Crystal	Space group	Case	Method	Volume per atom [Å³ per atom]	expt.
orthorhombic Ge<sub>4</sub>S<sub>9</sub>	Pca2<sub>1</sub>, orthorhombic	-	r²SCAN+rVV10	25.8	-
orthorhombic Ru<sub>2</sub>CeB	Pnma, orthorhombic	-	r²SCAN	15.2	-
xenotime YPO4	I41/amd	-	r²SCAN+rVV10	11.9	volume = 11.87 Å³/atom (diffraction)
monoclinic W<sub>2</sub>As<sub>3</sub>	C2/m, monoclinic	-	r²SCAN+rVV10	17.3	-
laitakarite (Bi4Se3)	R-3m	-	r²SCAN+D4	30.9	volume = 30.08 Å³/atom (diffraction)
Pr3InC	Pm-3m	-	r²SCAN	27.9	-
tetragonal Zn<sub>15</sub>Ge<sub>16</sub>AsP<sub>32</sub>	I-4, tetragonal	spin-paired calculation	r²SCAN	20.1	-
hexagonal Al<sub>2</sub>RaO<sub>4</sub>	P6<sub>3</sub>22, hexagonal	-	r²SCAN+rVV10	15.3	-
monoclinic Cu<sub>6</sub>Ni<sub>5</sub>	C2/m, monoclinic	-	r²SCAN	10.9	-
RbCN3H4	Pnma	-	r²SCAN+rVV10	9.9	volume = 10.13 Å³/atom (10 K, diffraction)
Y7CuIn8Te16	Cm	-	HSEsol	32.1	-
MgZn2S3	Cmc21	-	HSE06+D3	20.1	-
triclinic NbTi<sub>5</sub>Mg<sub>4</sub>O<sub>16</sub>	P1, triclinic	-	r²SCAN	11.1	-
tetragonal InNi<sub>6</sub>Cr	P4/mmm, tetragonal	-	r²SCAN	11.8	-
ZnAl2O4 spinel	Fd-3m	-	r²SCAN+rVV10	9.4	volume = 9.44 Å³/atom (diffraction)
orthorhombic TiNa<sub>2</sub>P<sub>2</sub>	Ibam, orthorhombic	-	optB86b-vdW	23.5	-
cubic Zn<sub>3</sub>MgS<sub>4</sub>	P-43m, cubic	-	r²SCAN+rVV10	20.1	-
monoclinic CuSc<sub>2</sub>Si<sub>2</sub>	C2/m, monoclinic	-	r²SCAN	16.5	-
SmGa	Cmcm	-	r²SCAN	25.4	-
tetragonal Ag<sub>4</sub>Mg<sub>8</sub>Sr	I4/mmm, tetragonal	-	r²SCAN	21.5	-
Ba7In3O2	Cmmm	-	r²SCAN	33.5	-
orthorhombic V<sub>3</sub>AsO	Cmcm, orthorhombic	-	r²SCAN	12.7	-
tetragonal Rh<sub>4</sub>Mg<sub>3</sub>As	I4/mmm, tetragonal	-	r²SCAN	14.3	-
cubic InPd<sub>2</sub>Y	Fm-3m, cubic	-	r²SCAN	19.2	-
LaZn5	P6/mmm	-	r²SCAN	17.8	volume = 18.36 Å³/atom (296 K, diffraction)
tetragonal ZrSc<sub>4</sub>N<sub>4</sub>	I4/m, tetragonal	-	r²SCAN+rVV10	12.8	-
cubic Mo<sub>7</sub>Ca<sub>8</sub>Sr<sub>8</sub>Ba<sub>8</sub>SeO<sub>48</sub>	F-43m, cubic	-	r²SCAN	14.3	-
orthorhombic Sn<sub>2</sub>CuCoSc<sub>2</sub>	Pmc2<sub>1</sub>, orthorhombic	-	r²SCAN	18.8	-
ferrielectric InCuP<sub>2</sub>S<sub>6</sub>	-	-	r²SCAN+rVV10	21.0	-
hexagonal Mg<sub>2</sub>Ge<sub>3</sub>O<sub>8</sub>	P6<sub>3</sub>mc, hexagonal	-	r²SCAN+rVV10	10.2	-
1T-GeTe<sub>2</sub>	P-3m1, trigonal	-	r²SCAN+rVV10	28.4	-
triclinic VAlO<sub>4</sub>	P-1, triclinic	-	r²SCAN+U	11.8	-